Computed values

| formula | space group | system | expt. | method | remark | result |
|---|---|---|---|---|---|---|
| β-tin | I41/amd, tetragonal | +2% equibiaxial strain in (001), other strain components zero | - | PBEsol | - | density of states within about 0.2 eV of the Fermi energy 0.494 states/eV per atom; average electron speed at the Fermi level 12.54 10⁵ m/s; free-carrier plasma energy averaged over all directions 9.045 eV; free-carrier plasma energy in the ab plane 9.380 eV; Drude ħω_p (c-axis component) 8.336 eV; (ρλ)_avg over directions 8.287 10⁻¹⁶ Ω m² |
| B2 AuZn | - | +0.8% biaxial strain parallel to (001) | - | LDA | - | density of states within about 0.2 eV of the Fermi energy 0.230 states/eV per atom; average electron speed at the Fermi level 14.90 10⁵ m/s |
| tetragonal TaCo2Al | P4/mmm, tetragonal | - | - | LDA | - | density of states within about 0.2 eV of the Fermi energy 0.696 states/eV per atom; average electron speed at the Fermi level 3.794 10⁵ m/s |
| AlB2-type ScB2 | P6/mmm | - | - | PW91 | - | density of states within about 0.2 eV of the Fermi energy 0.310 states/eV per atom; average electron speed at the Fermi level 5.926 10⁵ m/s |
| NbRu2Al | Fm-3m | at 12 GPa | - | PBEsol | - | density of states within about 0.2 eV of the Fermi energy 0.092 states/eV per atom; Hill shear modulus 142.1 GPa; Young's modulus (Voigt–Reuss–Hill average) 368.6 GPa; C11 501.6 GPa; C12 202.5 GPa; C44 137.4 GPa |
| rhombohedral Ni3In2S2 | R-3m, rhombohedral | - | - | PBE | - | density of states within about 0.2 eV of the Fermi energy 0.491 states/eV per atom |
| orthorhombic barium monosilicide (BaSi) | Cmcm, orthorhombic | fixed SrSi cell | - | PBEsol | doubtful | density of states within about 0.2 eV of the Fermi energy 0.270 states/eV per atom |
| hexagonal titanium aluminide (TiAl) | P-6m2, hexagonal | - | - | PBEsol | - | density of states within about 0.2 eV of the Fermi energy 1.248 states/eV per atom; average electron speed at the Fermi level 2.948 10⁵ m/s; free-carrier plasma energy averaged over all directions 4.696 eV; free-carrier plasma energy in the ab plane 5.140 eV; Drude ħω_p (c-axis component) 3.650 eV; (ρλ)_avg over directions 7.614 10⁻¹⁶ Ω m² |
| orthorhombic hafnium disilicide (HfSi2) | Fddd, orthorhombic | - | - | PBE | - | density of states within about 0.2 eV of the Fermi energy 0.305 states/eV per atom |
| cubic YAu | Pm-3m, cubic | fixed YCu cell | - | PBE | - | density of states within about 0.2 eV of the Fermi energy 0.605 states/eV per atom; average electron speed at the Fermi level 6.195 10⁵ m/s |
| cubic Cu3Al | Pm-3n, cubic | fixed Mo3Al cell | - | PBE | doubtful | density of states within about 0.2 eV of the Fermi energy 0.294 states/eV per atom |
| gray antimony (Sb) | - | +1% biaxial strain parallel to (0001) | - | PBE | doubtful: the k-mesh, or the interpolation on it, may be too coarse | density of states within about 0.2 eV of the Fermi energy 0.065 states/eV per atom |
| rhombohedral Zr2CN | R3m, rhombohedral | - | - | PBE | - | density of states within about 0.2 eV of the Fermi energy 0.396 states/eV per atom; average electron speed at the Fermi level 4.452 10⁵ m/s |
| orthorhombic ordered W0.5Mo0.5 | Cmmm, orthorhombic | - | - | WC | - | density of states within about 0.2 eV of the Fermi energy 0.546 states/eV per atom; average electron speed at the Fermi level 7.828 10⁵ m/s; free-carrier plasma energy averaged over all directions 8.165 eV; (ρλ)_avg over directions 6.877 10⁻¹⁶ Ω m² |
| B2 MgAg | Pm-3m | +1.6% biaxial strain in the (110) plane | - | optB88-vdW | - | density of states within about 0.2 eV of the Fermi energy 0.284 states/eV per atom; average electron speed at the Fermi level 12.88 10⁵ m/s; free-carrier plasma energy averaged over all directions 8.496 eV; (ρλ)_avg over directions 9.297 10⁻¹⁶ Ω m²; mean biaxial stress (tension positive) 2.191 GPa |
| silver (Ag) | - | P = 6 GPa | - | r2SCAN | doubtful | density of states within about 0.2 eV of the Fermi energy 0.249 states/eV per atom |
| D022-TiGa3 | - | +1% equibiaxial strain in (001), other strain components zero | - | PBEsol | - | density of states within about 0.2 eV of the Fermi energy 0.376 states/eV per atom; average electron speed at the Fermi level 5.335 10⁵ m/s; free-carrier plasma energy averaged over all directions 4.551 eV; free-carrier plasma energy in the ab plane 4.709 eV; Drude ħω_p (c-axis component) 4.218 eV; (ρλ)_avg over directions 14.41 10⁻¹⁶ Ω m² |
| trigonal IrRhAl2 | P3m1, trigonal | - | - | LDA | - | density of states within about 0.2 eV of the Fermi energy 0.690 states/eV per atom; average electron speed at the Fermi level 4.508 10⁵ m/s |
| hexagonal strontium digallide (SrGa2) | P6/mmm, hexagonal | - | - | r2SCAN | - | density of states within about 0.2 eV of the Fermi energy 0.393 states/eV per atom; average electron speed at the Fermi level 5.748 10⁵ m/s; free-carrier plasma energy averaged over all directions 3.879 eV; free-carrier plasma energy in the ab plane 4.344 eV; Drude ħω_p (c-axis component) 2.720 eV; (ρλ)_avg over directions 21.14 10⁻¹⁶ Ω m² |
| hexagonal BaLi5 | P6/mmm, hexagonal | - | - | PBEsol | - | density of states within about 0.2 eV of the Fermi energy 0.837 states/eV per atom; Hill shear modulus 4.63 GPa; Young's modulus (Voigt–Reuss–Hill average) 12.35 GPa; C11 18.81 GPa; C12 8.82 GPa; C13 9.70 GPa |
| L12 NbIr3 | - | - | - | r2SCAN | - | density of states within about 0.2 eV of the Fermi energy 0.343 states/eV per atom; average electron speed at the Fermi level 6.602 10⁵ m/s |
| tetragonal NaAlSi | P4/nmm, tetragonal | - | - | PBE | - | density of states within about 0.2 eV of the Fermi energy 0.133 states/eV per atom |
| trigonal TiTaCN | P3m1, trigonal | fixed ZrTaCN cell | - | r2SCAN | - | density of states within about 0.2 eV of the Fermi energy 0.276 states/eV per atom; average electron speed at the Fermi level 3.654 10⁵ m/s |
| aluminum (Al) | - | uniaxially strained by +2% along [001], zero transverse strain | unstrained Al (Fm-3m): plasma energy 14.76 eV (Drude parameter), plasma energy 14.98 eV, product of resistivity and mean free path 7.6 10⁻¹⁶ Ω m² (single crystal, by Fuchs' model, residual resistivity against thickness) | PBEsol | - | density of states within about 0.2 eV of the Fermi energy 0.411 states/eV per atom; average electron speed at the Fermi level 14.41 10⁵ m/s; free-carrier plasma energy averaged over all directions 12.43 eV; free-carrier plasma energy in the ab plane 12.35 eV; Drude ħω_p (c-axis component) 12.61 eV; (ρλ)_avg over directions 5.051 10⁻¹⁶ Ω m² |